Compound & Space group & System & Theory & Result & experiment \\
\hline
La$_{2}$Ir$_{2}$Sn & C2/c & Mössbauer hyperfine parameters of 119Sn & r²SCAN & Sn isomer shift relative to CaSnO$_{3}$ or SnO$_{2}$ 1.65 mm/s; quadrupolar splitting for Sn -0.43 mm/s; electric field gradient V$_{zz}$ at Sn 5.04 ×10²¹ V/m²; electric field gradient asymmetry η at the tin nucleus 0.38 & - \\
ordered Y$_{3}$PTe$_{0.5}$Se$_{1.5}$ & C2/m & - & r²SCAN & D(E$_{F}$) with spin-orbit interaction 0.28 per eV per atom & - \\
TbOs2 & P63/mmc & - & r²SCAN & C$_{11}$ 296 GPa; C$_{12}$ 216 GPa; C$_{13}$ 184 GPa; C$_{33}$ 279 GPa; C$_{44}$ 53.8 GPa & - \\
AgNiF6 & R-3 & - & r2SCAN+U & linear pressure coefficient of E$_{g}$ -33.5 meV/GPa; computed dE_g/d ln V 1.11 eV; computed logarithmic volume derivative of the minimum direct bandgap 1.37 eV; logarithmic volume derivative of the magnetic moment 0.00; bulk modulus 33.2 GPa & - \\
SrPd$_{3}$AgIn & P$\bar{6}$m2 & - & r²SCAN & number of electrons in occupied 4d states per Pd atom 9.5; normalized first moment of the occupied Pd 4d projected density of states about E$_{F}$ -2.60 eV; number of electrons in occupied 4d states per Ag atom 9.8; normalized first moment of the occupied Ag 4d projected density of states about E$_{F}$ -4.89 eV; number of electrons in occupied 5s states per In atom 1.3; normalized first moment of the occupied In 5s projected density of states about E$_{F}$ -5.91 eV & - \\
AlCmO$_{3}$ & R$\bar{3}$c & - & r²SCAN & effective mass of electrons 14.00 mₑ & - \\
Sc$_{4}$GaS$_{2}$ & Cmcm & - & r²SCAN & σ$_{abs}$/V for a small spherical nanoparticle in water at λ = 400–700 nm 21 μm²/μm³; σ$_{abs}$/V for a small spherical nanoparticle in water at λ = 700–1350 nm 7.7 μm²/μm³ & - \\
NaGaP & C2/m & - & r²SCAN & hole mass 22° off [10$\bar{1}$] 0.34 mₑ; hole effective mass along b 0.95 mₑ; hole mass 4° off [101] 1.6 mₑ & - \\
La$_{3}$YTe$_{6}$ & R$\bar{3}$ & - & r2SCAN+rVV10 & volume 37.0 A^3/atom & - \\
FeCuSb & P4/nmm & - & r²SCAN & saturation magnetization 0.63 T; spin polarization at the Fermi level -22 % & saturation moment per atom = 0.5667 μB (polycrystal, 2 K, SQUID magnetometry) \\
Sc$_{2}$Hf$_{2}$Sn$_{2}$C & I4/mmm & - & r²SCAN & electric field gradient V$_{zz}$ at Sc -4.96 ×10²¹ V/m²; electric field gradient asymmetry η at the scandium nucleus 0.00; Sc NQCC (absolute value) 26.4 MHz; highest ν$_{NQR}$(Sc) 5.65 MHz; electric field gradient V$_{zz}$ at Hf -60.2 ×10²¹ V/m²; electric field gradient asymmetry η at the hafnium nucleus 0.04 & - \\
C12H12CoS & C2 & - & HSE06 & computed direct gap E$_{g}$^dir 2.26 eV; computed band gap in the presence of spin-orbit coupling 2.17 eV & - \\
ErNiGe$_{2}$ & Cmcm & - & r²SCAN & density of states at the Fermi energy 0.37 per eV per atom & - \\
Cu$_{2}$AgIn & Fm$\bar{3}$m & - & r²SCAN & bare conduction-electron plasma energy E$_{p}$ 8.99 eV; first (lowest) plasmon energy 2.27 eV; transparency window width above the plasmon energy 0.00 eV; LSPR quality factor −ε′/ε″ (λ = 633 nm) 8.5; α$_{s}$ (opaque sample) 20 %; light transmittance τ$_{v}$ of a 10 nm layer 68 % & - \\
PtAu$_{2}$Sn$_{4}$ & C2/m & - & r²SCAN & number of electrons in occupied 5d states per Pt atom 9.1; normalized first moment of the occupied Pt 5d projected density of states about E$_{F}$ -3.62 eV; number of electrons in occupied 5d states per Au atom 9.6; normalized first moment of the occupied Au 5d projected density of states about E$_{F}$ -5.42 eV; number of electrons in occupied 5s states per Sn atom 1.6; normalized first moment of the occupied Sn 5s projected density of states about E$_{F}$ -7.24 eV & - \\
SrCa2AgN & P4/mmm & - & r2SCAN+rVV10 & computed VBM–CBM gap 0.00 eV & - \\
claudetite II (As$_{2}$O$_{3}$) & - & - & HSE06 & computed direct gap E$_{g}$^dir 4.70 eV; computed band gap in the presence of spin-orbit coupling 4.44 eV & band gap = 4.0 eV (monoclinic) \\
TiMo5Ge2 & P-4m2 & - & r²SCAN & C$_{11}$ 444 GPa; C$_{12}$ 127 GPa; C$_{13}$ 133 GPa; C$_{33}$ 429 GPa; C$_{44}$ 114 GPa; C$_{66}$ 108 GPa & - \\
Zr2FePdCu2In2 & P-4m2 & - & r²SCAN & (ρλ)_max (worst transport axis) 18.9 ×10⁻¹⁶ Ω m² & - \\
W2Fe3Co & P63/mmc & - & r²SCAN & spectral reflectance R(λ) at 450 nm 57 %; spectral reflectance R(λ) at 550 nm 59 %; spectral reflectance R(λ) at 633 nm 60 %; spectral reflectance R(λ) at 650 nm 59 % & - \\
K$_{4}$MgPu$_{3}$O$_{12}$ & Im$\bar{3}$m & - & r²SCAN & net magnetic moment μ 0.30 μ_B/atom & - \\
ordered SrRuGe$_{0.5}$Si$_{0.5}$ & P4mm & - & r²SCAN & (ρλ)_max (worst transport axis) 120 ×10⁻¹⁶ Ω m² & - \\
BaTiGe$_{2}$O$_{7}$ & C2 & - & r2SCAN shifted to the HSE06 gap & refractive index in the long-wavelength limit 1.93; optical permittivity ε$_{opt}$ 3.73; refractive index at 589 nm 1.98; double refraction at long wavelengths 0.045; optical anisotropy Δn (589 nm) 0.049; Abbe's number 30 & - \\
LuPtGa & Pnma & - & r²SCAN & electric field gradient V$_{zz}$ at Lu 6.39 ×10²¹ V/m²; electric field gradient asymmetry η at the lutetium nucleus 0.34; Lu NQCC (absolute value) 539 MHz; highest ν$_{NQR}$(Lu) 114 MHz; electric field gradient V$_{zz}$ at Ga 8.85 ×10²¹ V/m²; electric field gradient asymmetry η at the gallium nucleus 0.14 & - \\